DFT results

GGA-PBEsol gives GaSc₂Y₂N₅ (space group No. 160) a cell volume per atom of 12.1 Å³/atom. DFT-LDA predicts that InGaAsSb (space group Pmm2) has a cell volume per atom of 28.0 Å³/atom. revPBE gives NbTiC₂ (space group No. 166) an average DOS within approximately ±0.2 eV of the Fermi level of 0.325 states/eV per atom and a mean carrier speed at the Fermi energy of 6.048 10⁵ m/s. r²SCAN gives ScIn₃O₆ (space group No. 146) a calculated E_gap of 2.77 eV. r²SCAN predicts that 4H-SiC (space group P63mc) (+1% biaxial strain in the (11-20) plane) has a mh* (harmonic average over directions) of 0.634 m0. As measured, unstrained SiC (4H, P63mc) has a hole mass of 1 m_e (density-of-states). revPBE+D3(BJ) gives AlIn₂N₃ (space group No. 36) an electron effective mass m* of 0.14 m0. MACE-MPA-0 (machine-learned potential) predicts that RhIr5Al6 (space group P4/mmm) has a bulk modulus K of 253 GPa. WC predicts that Hf2ZrCN (space group R3m) (-1.5% biaxial strain in the (0001) plane) has an average DOS within approximately ±0.2 eV of the Fermi level of 0.723 states/eV per atom. GFN1-xTB (tight binding) gives ordered Mo₀.₇₅W₀.₂₅S₂ (space group No. 25) (remark: doubtful: it relaxed to a cell whose proportions differ from the given one's by over 8%; without LO-TO splitting) a top zone-centre optical mode of 429 cm⁻¹. HSE06@PBE predicts that ZnBa₂TeO₆ (space group No. 225) has a calculated E_gap of 2.37 eV. When ZnBa2TeO6 (12-layer polytype, R-3m) is measured, the band gap is 3.52 eV (powder, UV-visible absorption). optB88-vdW predicts that an atomically thin sheet of AlCuTe₂ (+6% uniaxial strain in its plane, at right angles to a shortest lattice vector) has an IP of 4.60 eV. GGA-PBE predicts that NbTaAl₂Ba₄O₁₂ (space group No. 139) has a lattice parameter a of 5.704 Å, a c-axis lattice parameter of 16.16 Å, a density ρ of 6.754 g/cm^3 and a ⟨dNN⟩ of 2.146 Å.